According to HSE06, Cu1 In1 Po1 Se1 (I2₁2₁2₁) has a computed least direct gap of 0.14 eV and a computed band gap with spin-orbit coupling of 0.00 eV. According to HSE06, Cs2 F12 Rh3 Tl1 (R-3m) has a computed least direct gap of 2.87 eV, a computed band gap with spin-orbit coupling of 2.79 eV and a computed least direct gap with spin-orbit coupling of 2.79 eV. At the HSE06 level, ilmenite-type NiMnO₃ shows a computed least direct gap of 3.40 eV. When NiMnO3 (rhombohedral, R-3) is measured, the band gap is 2.2 eV (nanostructure, UV-visible absorption). According to HSE06, Nb2 O7 Sn2 (Fd-3m) has a computed least direct gap of 1.80 eV, a computed band gap with spin-orbit coupling of 1.56 eV and a computed least direct gap with spin-orbit coupling of 1.74 eV. Experiment gives it a band gap of 2.4 eV (pyrochlore). At the HSE06 level, Al2 Cu2 Se3 Te1 (C2) shows a computed least direct gap of 2.09 eV, a computed band gap with spin-orbit coupling of 2.00 eV and a computed least direct gap with spin-orbit coupling of 2.00 eV. At the HSE06 level, B2 Mg1 Mn1 O5 (P-1) shows a computed least direct gap of 5.11 eV. According to HSE06, CeAl2AmO6 (Imm2) has a computed least direct gap of 1.98 eV. At the r2SCAN+rVV10 level, C₉H₁₄Br₅Cu₂N (P-1) shows a computed least direct gap of 0.78 eV. According to HSE06, Cd3ZnO4 (P-43m) has a computed least direct gap of 1.21 eV, a computed band gap with spin-orbit coupling of 1.20 eV and a computed least direct gap with spin-orbit coupling of 1.20 eV. As measured, Cd3ZnO4 (alloy, Fm-3m) has an optical gap of 2.8 eV. At the HSE06 level, TaN (I41md) shows a computed least direct gap of 1.42 eV, a computed band gap with spin-orbit coupling of 0.75 eV and a computed least direct gap with spin-orbit coupling of 0.96 eV. As measured, TaN (ε, hexagonal, P-62m) has a band gap of 0 eV (a metal, no gap). At the HSE06 level, C₁₄H₂₈N₂O₄ (P-1) shows a computed least direct gap of 4.02 eV and a computed band gap with spin-orbit coupling of 4.01 eV. At the HSE06 level, Ag1 Br4 K2 Rb1 (Cmcm) shows a computed least direct gap of 4.22 eV and a computed band gap with spin-orbit coupling of 4.16 eV. At the HSE06 level, CeY2S5 (Cmcm) shows a computed least direct gap of 1.93 eV, a computed band gap with spin-orbit coupling of 1.80 eV and a computed least direct gap with spin-orbit coupling of 1.82 eV. At the HSE06 level, MgTeF6 (R-3) shows a computed least direct gap of 5.74 eV, a computed band gap with spin-orbit coupling of 5.51 eV and a computed least direct gap with spin-orbit coupling of 5.53 eV. At the HSE06 level, As1 K1 Ni1 O4 (R-3) shows a computed least direct gap of 4.81 eV. According to HSE06, CaGe(BO3)2 (R-3) has a computed least direct gap of 6.95 eV and a computed band gap with spin-orbit coupling of 6.70 eV. According to HSE06, β-BiI (C2/m) has a computed least direct gap of 1.25 eV and a computed band gap with spin-orbit coupling of 0.00 eV. In experiments on BiI (C2/m), the band gap is 0.09 eV (ARPES) and the band gap is 0.12 eV (at 316 K, by angle-resolved photoemission, on a single crystal). According to r2SCAN+U, Cr2 F8 Fe1 Pb1 (P-1) has a computed least direct gap of 2.28 eV and a computed band gap with spin-orbit coupling of 1.82 eV. According to HSE06, I1 O5 Sr2 (C2) has a computed least direct gap of 1.93 eV and a computed band gap with spin-orbit coupling of 1.70 eV. At the HSE06 level, Bi4 S5 Se1 (C2/m) shows a computed least direct gap of 1.03 eV, a computed band gap with spin-orbit coupling of 0.43 eV and a computed least direct gap with spin-orbit coupling of 0.43 eV. According to HSE06, Cs3 H1 Te1 (Pm-3m) has a computed least direct gap of 3.18 eV, a computed band gap with spin-orbit coupling of 2.94 eV and a computed least direct gap with spin-orbit coupling of 2.94 eV. At the HSE06 level, Ag3 N5 O6 (Cmc2₁) shows a computed least direct gap of 3.58 eV and a computed band gap with spin-orbit coupling of 3.53 eV. At the HSE06 level, Mg1 O5 Si1 Ti1 (Cc) shows a computed least direct gap of 4.77 eV and a computed band gap with spin-orbit coupling of 4.73 eV. According to r2SCAN+rVV10, Bi1 Gd1 Se3 (R3m) has a computed least direct gap of 1.36 eV and a computed band gap with spin-orbit coupling of 0.71 eV.